Formula & Space group & Case & Theory & Remark & Highest optical phonon frequency at Γ [1/cm] & measured \\
\hline
tetragonal niobium arsenide & I4$_1$md, no. 109 & lattice fixed to that of NbP & PET-OMAD-S+D3(BJ) (machine-learned potential) & without LO-TO splitting & 362 & unstrained NbAs (body-centred tetragonal, non-centrosymmetric (C4v), I41md): highest zone-centre phonon 275 cm⁻¹ (single crystal, 300 K, Raman spectroscopy) \\
tetragonal Pb$_2$SSe & P4/mmm, no. 123 & - & DFT (r2SCAN) & without LO-TO splitting & 88 & - \\
rhombohedral cadmium metastannate & R32, no. 155 & - & MACE-MPA-0+D3(BJ) (machine-learned potential) & without LO-TO splitting & 618 & - \\
tetragonal WMoO$_6$ & P4mm, no. 99 & - & DFT (PBEsol) & without LO-TO splitting & 1009 & - \\
orthorhombic IrCo$_2$Si$_6$ & Immm, no. 71 & - & PET-OMat-S (machine-learned potential) & without LO-TO splitting & 397 & - \\
hexagonal boron phosphide & P$\bar{6}$m2, no. 187 & - & r2SCAN+rVV10 & without LO-TO splitting & 988 & BP (zinc blende, F-43m): highest zone-centre phonon 794 cm⁻¹ (300 K, Raman scattering) \\
cubic platinum silicide & P2$_1$3, no. 198 & - & DFT (PBE) & without LO-TO splitting & 289 & - \\
tetragonal K$_2$SrH$_2$Cl$_2$ & P4/mmm, no. 123 & external pressure of 4 GPa & PBE+D3(BJ) & without LO-TO splitting & 1560 & - \\
L12 Co$_3$Pt & - & - & SevenNet-l3i5 (machine-learned potential) & without LO-TO splitting & 220 & - \\
hexagonal KCo$_2$In$_9$ & P6/mmm, no. 191 & - & DFT (PBE) & without LO-TO splitting & 239 & - \\
hexagonal NiSe & P63/mmc & at 5 GPa & DFT (PBEsol) & without LO-TO splitting & 253 & - \\
tetragonal Zn$_4$SnSiO$_8$ & I$\bar{4}$, no. 82 & - & rigid-ion Morse (force field) & without LO-TO splitting & 846 & - \\
SiGe & R-3m & -1.5% biaxial strain in the (11-20) plane, other dimensions held & DFT (LDA) & without LO-TO splitting & 499 & Si0.5Ge0.5 (diamond-type random alloy, Fd-3m): highest zone-centre phonon 490 cm⁻¹ (film, 300 K, Raman scattering) \\
tetragonal CsBr$_2$F & P4/mmm, no. 123 & - & revTPSS & without LO-TO splitting & 268 & - \\
PdFePtNi9 & P4mm & - & MACE-MPA-0 (machine-learned potential) & without LO-TO splitting & 250 & - \\
rhombohedral Ge$_2$Si$_3$C$_3$Sn$_2$ & R3m, no. 160 & - & MACE-MPA-0 (machine-learned potential) & without LO-TO splitting & 744 & - \\
In4ScAlN6 & P3m1 & - & DFT (PBEsol) & without LO-TO splitting & 739 & - \\
wurtzite InP & P63mc & +1.5% uniaxial strain along [0001] & DFT (PBEsol) & without LO-TO splitting & 322 & unstrained InP (zincblende, F-43m): highest zone-centre phonon 308.2 cm⁻¹ (4.2 K, quoted from earlier work) \\
orthorhombic MnCoPtNi & Pmmm, no. 47 & - & vdW-DF2 & without LO-TO splitting & 214 & - \\
β-Si3N4 & P63/m & +2.4% uniaxial strain along [1-100] & DFT (PBE) & without LO-TO splitting & 1016 & unstrained Si3N4 (beta, P63/m): highest zone-centre phonon 1045 cm⁻¹ (ceramic, 300 K, micro-Raman) \\
antifluorite lithium telluride & - & - & DFT (PBE) & without LO-TO splitting & 295 & - \\
rhombohedral ScInAl$_2$O$_6$ & R3, no. 146 & - & SevenNet-l3i5 (machine-learned potential) & without LO-TO splitting & 671 & - \\
trigonal Mg$_2$ZnPAs & P3m1, no. 156 & - & PET-OMAD-S (machine-learned potential) & without LO-TO splitting & 339 & - \\
alpha-quartz silica & - & (0001) biaxial strain, ε$_∥$ = +2%, ε$_⊥$ = 0 & non-SCC DFTB (tight binding) & without LO-TO splitting & 1188 & unstrained SiO2 (P3221): highest zone-centre phonon 1157 cm⁻¹ (1.5 K, infrared reflectivity fit) \\
tetragonal CaPd$_2$As$_2$ & I4/mmm, no. 139 & (001) biaxial strain, ε = -3% & DFT (PBEsol) & without LO-TO splitting & 253 & - \\
MgZnO2 & P4/mmm & +3% biaxial strain in the (001) plane & LDA+U & without LO-TO splitting & 559 & - \\
gallium phosphide & - & - & PBE+D3 & without LO-TO splitting & 352 & highest zone-centre phonon 366 cm⁻¹ (300 K, infrared reflectivity) \\
NaTl-type LiZn & Fd$\bar{3}$m, no. 227 & - & DFT (PBEsol) & without LO-TO splitting & 419 & - \\
rock-salt barium oxide & - & external pressure of 4 GPa & DFT (PBEsol) & without LO-TO splitting & 121 & BaO (Fm-3m) at ambient pressure: highest zone-centre phonon 146 cm⁻¹ (infrared TO mode) \\
tetragonal RuCuAl$_4$ & I422, no. 97 & - & PET-OMat-S (machine-learned potential) & without LO-TO splitting & 363 & - \\
orthorhombic SrCaHf$_2$O$_6$ & Cmmm, no. 65 & - & MACE-MPA-0+D3(BJ) (machine-learned potential) & without LO-TO splitting & 786 & - \\
rhombohedral CsAuC$_2$N$_2$ & R$\bar{3}$, no. 148 & - & MACE-MPA-0 (machine-learned potential) & without LO-TO splitting & 2164 & - \\